Calculated properties

* CaCu2Si2 (space group Fmmm): PBEsol (remark: doubtful: the k-mesh, or the interpolation on it, may be too coarse) unit cell dimension a 5.668 Å, lattice constant b 5.688 Å
* PbGeTe4 (space group I422), +1% biaxial strain in the (001) plane: r2SCAN unit cell dimension a 6.987 Å, cell parameter along the c axis 7.782 Å, crystallographic density Dx 6.907 g/cm³, ⟨dNN⟩ 2.964 Å, shortest Te–neighbor distance in the first coordination shell 2.784 Å, longest Te bond length in the first coordination shell 2.784 Å
* AuNd2Si2Zn (space group P-6m2, hexagonal), 2 GPa: PBEsol unit cell dimension a 4.235 Å, cell parameter along the c axis 7.953 Å, crystallographic density Dx 8.162 g/cm³, ⟨dNN⟩ 2.675 Å, shortest Si–neighbor distance in the first coordination shell 2.445 Å, longest Si bond length in the first coordination shell 2.445 Å
* ordered GaP0.5As0.5 (space group P3m1, trigonal): HSE06 unit cell dimension a 3.929 Å, cell parameter along the c axis 19.43 Å, crystallographic density Dx 4.706 g/cm³, ⟨dNN⟩ 2.398 Å, shortest P–neighbor distance in the first coordination shell 2.376 Å, longest P bond length in the first coordination shell 2.396 Å
* LiPSr (space group P-6m2, hexagonal), (11-20) biaxial strain, ε = +2.4%: HSE06 unit cell dimension a 4.341 Å, cell parameter along the c axis 4.342 Å, crystallographic density Dx 2.991 g/cm³, ⟨dNN⟩ 2.738 Å, shortest Sr–neighbor distance in the first coordination shell 3.272 Å, longest Sr bond length in the first coordination shell 3.359 Å
* CsC2O2 (space group C2/m), +1.2% uniaxial strain along [010]: r2SCAN unit cell dimension a 11.12 Å, lattice constant b 7.102 Å, cell parameter along the c axis 4.781 Å, crystallographic density Dx 3.325 g/cm³, ⟨dNN⟩ 1.612 Å, shortest Cs–neighbor distance in the first coordination shell 3.056 Å; vs experiment: CsC2O2 (C2/m): a = 11.177, b = 7.045, c = 4.742 Å (295 K, X-ray powder diffraction, on the paper's own axes)
* Al2As2GaSb (space group Imm2, orthorhombic), (010) biaxial strain, ε = +1.2%: r2SCAN unit cell dimension a 4.177 Å, lattice constant b 12.30 Å, cell parameter along the c axis 5.897 Å, crystallographic density Dx 4.332 g/cm³, ⟨dNN⟩ 2.498 Å, shortest Al–neighbor distance in the first coordination shell 2.470 Å
* PbSiSn2 (space group P-6m2, hexagonal), under uniaxial strain of -3% in the [0001] direction: r2SCAN unit cell dimension a 4.513 Å, cell parameter along the c axis 14.49 Å, crystallographic density Dx 6.143 g/cm³, ⟨dNN⟩ 2.671 Å, shortest Si–neighbor distance in the first coordination shell 2.375 Å, longest Si bond length in the first coordination shell 2.702 Å
* CoPtCu10 (space group C2/m), at 3 GPa: r2SCAN unit cell dimension a 7.283 Å, lattice constant b 7.201 Å, cell parameter along the c axis 5.639 Å, crystallographic density Dx 10.55 g/cm³, ⟨dNN⟩ 2.508 Å, shortest Pt–neighbor distance in the first coordination shell 2.561 Å
* CaF6MgRb2 (space group Fm-3m, cubic): r2SCAN unit cell dimension a 8.481 Å, crystallographic density Dx 3.804 g/cm³, ⟨dNN⟩ 2.225 Å
* TaW5 (space group Cmmm), at 1.5 GPa: r2SCAN unit cell dimension a 4.496 Å, lattice constant b 9.557 Å, cell parameter along the c axis 4.497 Å, crystallographic density Dx 18.91 g/cm³, ⟨dNN⟩ 2.744 Å, shortest W–neighbor distance in the first coordination shell 2.733 Å
* CrGa2S4 (space group P-3m1, trigonal), (0001) biaxial strain, ε = -0.75%: r2SCAN+rVV10 unit cell dimension a 3.639 Å, cell parameter along the c axis 12.20 Å, crystallographic density Dx 3.793 g/cm³, ⟨dNN⟩ 2.293 Å, shortest Cr–neighbor distance in the first coordination shell 2.470 Å, longest Cr bond length in the first coordination shell 2.470 Å; vs experiment: unstrained CrGa2S4 (spinel, Fd-3m): density = 4.31 g/cm³ (X-ray density)
* HfMoSn2S8 (space group C2/m), at 0.5 GPa: r2SCAN unit cell dimension a 12.57 Å, lattice constant b 7.384 Å, cell parameter along the c axis 7.063 Å, crystallographic density Dx 4.658 g/cm³, ⟨dNN⟩ 2.483 Å, shortest Hf–neighbor distance in the first coordination shell 2.545 Å
* MgZnTe2 (space group P-4m2), -2.25% biaxial strain in the (001) plane: r2SCAN unit cell dimension a 4.332 Å, cell parameter along the c axis 12.99 Å, crystallographic density Dx 4.698 g/cm³, ⟨dNN⟩ 2.693 Å, shortest Te–neighbor distance in the first coordination shell 2.648 Å, longest Te bond length in the first coordination shell 2.769 Å
* PbSSeSn (space group R-3m, rhombohedral), (0001) biaxial strain, ε = -1%: r2SCAN unit cell dimension a 4.197 Å, cell parameter along the c axis 41.97 Å, crystallographic density Dx 6.798 g/cm³, ⟨dNN⟩ 2.962 Å, shortest Sn–neighbor distance in the first coordination shell 2.916 Å, longest Sn bond length in the first coordination shell 2.993 Å
* ordered Si0.5Ge0.125Sn0.375 (space group P2, monoclinic), under uniaxial strain of -1.2% in the [001] direction: r2SCAN unit cell dimension a 5.888 Å, lattice constant b 5.942 Å, cell parameter along the c axis 5.808 Å, crystallographic density Dx 4.422 g/cm³, ⟨dNN⟩ 2.484 Å, shortest Sn–neighbor distance in the first coordination shell 2.575 Å